DFT results

Within rev-vdW-DF2, Zn2Ge3Sn3O8 (space group P4mm, tetragonal) is found to have an atomic volume of 16.2 Å^3/atom. SnMoO5 (space group Amm2) was studied in GGA-PBE, where its atomic volume equals 14.7 Å^3/atom. GaAl3N4 (space group P-43m) was studied in GGA-PBEsol, where its atomic volume equals 10.8 Å^3/atom. YScAl2N4 (space group Pmm2, orthorhombic) (-2% (001) biaxial strain) was studied in GGA-PBE, where its atomic volume equals 10.6 Å^3/atom. PtNi3 (space group Cmmm, orthorhombic) was studied in MACE-MPA-0 (machine-learned potential), where its atomic volume equals 12.3 Å^3/atom. Within GGA-PBE, HfSiC2 (space group P6_3mc, hexagonal) (ordered P3m1 structure with 50% unlike-atom pairs) is found to have an atomic volume of 13.3 Å^3/atom. Al3Ti3C4 (space group P3m1, trigonal) was studied in GGA-PBEsol, where its atomic volume equals 12.2 Å^3/atom. Sr3CdF8 (space group Pm-3m, cubic) was studied in revPBE+D3(BJ), where its atomic volume equals 16.0 Å^3/atom. Within r²SCAN, PtPdSi2 (space group Pmc2_1, orthorhombic) (+1.2% (010) biaxial strain) is found to have an atomic volume of 15.1 Å^3/atom. PtSSe (space group Cm, monoclinic) was studied in rVV10, where its atomic volume equals 20.5 Å^3/atom. cubic BiF3 was studied in GGA-PBEsol, where its atomic volume equals 11.6 Å^3/atom. As measured, BiF3 (Fm-3m) has a volume of 12.09 Å³/atom (295 K, diffraction). Within GGA-PBE, MgHf2O5 (space group Cmcm) is found to have an atomic volume of 13.6 Å^3/atom. NaNbO2 (space group P-6m2, hexagonal) was studied in GGA-PBE, where its atomic volume equals 11.7 Å^3/atom. Measurements on NaNbO2 (P63/mmc) find a volume of 11.01 Å³/atom (diffraction). Within GGA-PBEsol, ZrS2 (space group Fm-3m, cubic) is found to have an atomic volume of 19.8 Å^3/atom. CuZr (space group Pm-3m) was studied in r²SCAN, where its atomic volume equals 17.2 Å^3/atom. Within GGA-PBEsol, Ga2TeS (space group Fmmm, orthorhombic) (P = 4 GPa) is found to have an atomic volume of 21.3 Å^3/atom. Within PBE+D3(BJ), K4PbCSe (space group R3m, rhombohedral) is found to have an atomic volume of 36.8 Å^3/atom. Sc2InGa3N6 (space group Pm, monoclinic) was studied in MACE-MPA-0 (machine-learned potential), where its atomic volume equals 10.9 Å^3/atom. Within PET-OMAD-S (machine-learned potential), Hf3ZrO8 (space group Amm2, orthorhombic) (+0.75% (010) biaxial strain) is found to have an atomic volume of 11.0 Å^3/atom. MgZrO3 (space group Cm, monoclinic) (-1.2% (001) biaxial strain) was studied in r²SCAN, where its atomic volume equals 11.9 Å^3/atom. In (space group C2/m, monoclinic) was studied in LDA, where its atomic volume equals 25.1 Å^3/atom. Measurements on In (I4/mmm) find a volume of 26.14 Å³/atom (diffraction). SnSSe (space group P2_1/m, monoclinic) (+1.6% (100) biaxial strain) was studied in PBE+D3(BJ), where its atomic volume equals 24.4 Å^3/atom. BeAl (space group P-6m2, hexagonal) (P = 8 GPa) was studied in r²SCAN+D3(BJ), where its atomic volume equals 11.6 Å^3/atom. Within GGA-PBE, Pt6ZnSn (space group P4/mmm) (-2.4% uniaxial strain along [001]) is found to have an atomic volume of 15.9 Å^3/atom.